Calculated properties

| crystal | symmetry | system | expt. | method | result |
|---|---|---|---|---|---|
| Hf4ZrSe10 | C2/m | - | - | LDA | mh* (harmonic average over directions) 0.488 m₀ |
| TaVW2O11 | R3m | - | - | PET-MAD-S 1.6+D3(BJ) (machine-learned potential) | volume 14.5 Å³ per atom |
| 1T-SnS2 | - | atomically thin sheet, 1-layer-thick film | bulk SnS2 (P-3m1): smallest direct gap 2.88 eV (optical measurement) | PBE0@PBE | calculated direct gap Eg,dir 3.260 eV |
| Li2PdIn | F-43m | neutral Li-on-Pd antisite, 32-atom cell | - | GGA-PBEsol | density of electronic states g(E) within roughly 0.4 eV on either side of the Fermi level 0.372 states/eV per atom |
| MgZn2O3 | P3m1 | neutral O vacancy (site 5 of 6), 36-atom simulation cell, with respect to the elemental phases | - | GGA-PBEsol | formation energy 4.39 eV |
| cubic Mg2Ge | - | neutral Ge self-interstitial, 24-atom cell, Mg-rich growth conditions | - | MACE-MPA-0+D3(BJ) (machine-learned potential) | formation energy 2.32 eV |
| Sn3GeSi4C8 | R3m | - | - | PET-MAD-S 1.6 (machine-learned potential) | Hill-averaged shear modulus GH 131.8 GPa; aggregate Young's modulus Y (VRH) 318.2 GPa; second-order elastic constant C11 378.4 GPa; second-order elastic constant C12 94.97 GPa; second-order elastic constant C13 63.21 GPa; second-order elastic constant C33 428.2 GPa |
| Hg2ZnTe3 | P1 | Bi at the Te position (site 5 of 6), substitution level 1/12 | - | r²SCAN | substitutional energy 1.35 eV |